According to rev-vdW-DF2, W2VSnS8 in P3m1, no. 156 has a volume per atom of 19.0 Å³ per atom. According to DFT-PBEsol, Pd6Se in R-3m (-1% uniaxial strain along [1-100]) has a volume per atom of 14.9 Å³ per atom. According to DFT-r2SCAN, BaYNaTe3 in Cmcm has a volume per atom of 34.4 Å³ per atom. At the rVV10 level, C7H7Cl2CuN7 in P-1, no. 2 (under an applied pressure of 3 GPa) shows a volume per atom of 10.2 Å³ per atom. In the lab, C7H7Cl2CuN7 (P-1) at ambient pressure shows a volume of 12.40 Å³/atom (173 K, diffraction). According to DFT-r2SCAN, WNbO4 in I41md has a volume per atom of 11.5 Å³ per atom. According to SevenNet-l3i5 (machine-learned potential), CaAgBr4 in I4/mcm, no. 140 has a volume per atom of 30.0 Å³ per atom. At the DFT-PBEsol level, Hf3Co2Pt2Si5 in Pmm2, no. 25 shows a volume per atom of 16.3 Å³ per atom. At the rVV10 level, Sr2Pb4I11Br in Pm shows a volume per atom of 42.8 Å³ per atom. According to DFT-PBEsol, MgLa2 in I4/mmm, no. 139 (under an applied pressure of 6 GPa) has a volume per atom of 26.7 Å³ per atom. According to EAM (force field), Fe3Co6Ni2Pd4 in P1, no. 1 has a volume per atom of 12.4 Å³ per atom. According to DFT-HSE06, fluorite-type PtSn2 has a volume per atom of 22.5 Å³ per atom. Experimentally, PtSn2 (Fm-3m) has a volume of 22.19 Å³/atom (diffraction). According to PET-OMat-S (machine-learned potential), ordered SnSe0.8Te0.2 in I4/mmm, no. 139 has a volume per atom of 28.9 Å³ per atom. According to DFT-PBEsol, Cu2CdHfSe2Te2 in Fmm2 has a volume per atom of 26.2 Å³ per atom. According to DFT-r2SCAN, Rh2CuAl3 in P4/mmm, no. 123 has a volume per atom of 13.1 Å³ per atom. At the SevenNet-l3i5 (machine-learned potential) level, Ga2B3N3P2 in I-4m2, no. 119 (under an applied pressure of 6 GPa) shows a volume per atom of 9.5 Å³ per atom. According to DFT-PBEsol, GaH3 in R-3c, no. 167 (under an applied pressure of 10 GPa) has a volume per atom of 6.9 Å³ per atom. According to DFT (LDA), C14H12N2O4 in P-1, no. 2 (under an applied pressure of 6 GPa) has a volume per atom of 7.0 Å³ per atom. When C14H12N2O4 (P-1) at ambient pressure is measured, the volume is 9.58 Å³/atom (150 K, diffraction). According to DFT-r2SCAN, monoclinic BaBiO3 in C2/m, no. 12 has a volume per atom of 16.6 Å³ per atom. As measured, BaBiO3 (C2/m) has a volume of 16.42 Å³/atom (diffraction). According to DFT-PBEsol, Pb2SiO4 in Pnma, no. 62 has a volume per atom of 14.9 Å³ per atom. When Pb2SiO4 (C2) is measured, the volume is 16.01 Å³/atom (diffraction). According to r²SCAN+rVV10, Hf2TiS2Se4 in P-3m1, no. 164 has a volume per atom of 23.2 Å³ per atom. At the DFT-r2SCAN level, Ba2TiBiSe6 in R-3, no. 148 shows a volume per atom of 29.2 Å³ per atom. According to MACE-MPA-0 (machine-learned potential), Na5CuO2Te in P4/mmm, no. 123 has a volume per atom of 21.3 Å³ per atom. At the HSE06+D3 level, C18H14O2Se2 in P-1, no. 2 shows a volume per atom of 11.0 Å³ per atom. At the HISS level, Ti4CrN4 in I4/m, no. 87 (biaxial ε_∥ = +2.4%, (001) plane) (remark: doubtful) shows a volume per atom of 10.6 Å³ per atom.